Calculated properties

Hf$_3$VB$_8$ (P6/mmm) by LDA → average volume per atom 9.0 A^3/atom
zinc-blende ZnS (F$\bar{4}$3m) by r2SCAN+rVV10 → average volume per atom 19.4 A^3/atom [observed: volume 19.84 Å³/atom (diffraction)]
ordered ZnZr$_{0.25}$Ti$_{0.75}$N$_2$ (P3m1) by r2SCANh → average volume per atom 11.0 A^3/atom
Ti$_6$Ru$_5$OsP$_6$ (Amm2) by r2SCAN+rVV10 → average volume per atom 13.6 A^3/atom
Hg2Ga4GeSiP8 (Pm) by HSE06 → average volume per atom 21.0 A^3/atom
TiW$_2$O (P4/nmm) by r2SCAN+rVV10 → average volume per atom 12.8 A^3/atom
Ti$_5$GeN$_4$ (P6$_3$/mmc) by r2SCAN → average volume per atom 10.8 A^3/atom
ordered Ge$_{0.125}$Si$_{0.875}$C (Pmm2) by r2SCAN → average volume per atom 10.5 A^3/atom
AgZn$_2$InTe$_4$ (I$\bar{4}$2m) by r2SCAN+rVV10 → average volume per atom 30.8 A^3/atom
BiSnSe$_2$ (P4/mmm) by r2SCAN+rVV10 → average volume per atom 27.7 A^3/atom
Rb$_2$PdTe (Cmcm) by HSE06 → average volume per atom 35.6 A^3/atom
BaCa$_2$Zn$_4$ON$_4$ (R$\bar{3}$m) by r2SCAN → average volume per atom 13.5 A^3/atom
BaAuF (P4/nmm) by r2SCAN → average volume per atom 24.5 A^3/atom
CrFeB$_8$ (P2$_1$/c) by r2SCAN → average volume per atom 7.3 A^3/atom
ScHf$_3$N$_4$ (Pm$\bar{3}$m) by r2SCAN → average volume per atom 11.5 A^3/atom
wurtzite CdSe (P63mc) by HSEsol → average volume per atom 28.0 A^3/atom [observed: volume 28.05 Å³/atom (diffraction)]
L10 NiPd by r2SCAN → average volume per atom 12.9 A^3/atom
Lu$_4$C$_3$ (I$\bar{4}$3d) by HSE06 → average volume per atom 15.9 A^3/atom
LiGaTiGeO6 (Cm) by r2SCAN → average volume per atom 9.8 A^3/atom
Hf14Zr2C9 (P3m1) by r2SCAN → average volume per atom 15.8 A^3/atom
Zr$_7$N$_6$H$_2$ (R$\bar{3}$m) by r2SCAN → average volume per atom 11.4 A^3/atom
Mg$_2$ZnO$_3$ (P$\bar{3}$m1) by HSE06 → average volume per atom 9.4 A^3/atom
Al$_2$PS (P4/mmm) by r2SCAN → average volume per atom 16.4 A^3/atom
KNbS$_2$ (P6$_3$/mmc) by r2SCAN+rVV10 → average volume per atom 19.9 A^3/atom [observed: volume 19.65 Å³/atom (diffraction)]
InTaNF$_3$ (Cmc2$_1$) by HSE06 → average volume per atom 21.1 A^3/atom
Ga$_3$SeS$_2$ (C2/m) by HSE06+D3 → average volume per atom 21.8 A^3/atom
MgGa$_2$Se$_4$ (I$\bar{4}$) by r2SCAN+rVV10 → average volume per atom 25.1 A^3/atom
Na4F (R-3m) by r2SCAN → average volume per atom 25.9 A^3/atom
ordered CaYTe$_{0.5}$Se$_{1.5}$ (I4/mmm) by r2SCAN → average volume per atom 26.2 A^3/atom
KCdInSe$_3$ (Cc) by r2SCAN+rVV10 → average volume per atom 30.0 A^3/atom
Sb$_3$AsO$_6$ (P2$_1$) by HSE06 → average volume per atom 20.6 A^3/atom
ZrNiGe (Pnma) by r2SCAN → average volume per atom 15.5 A^3/atom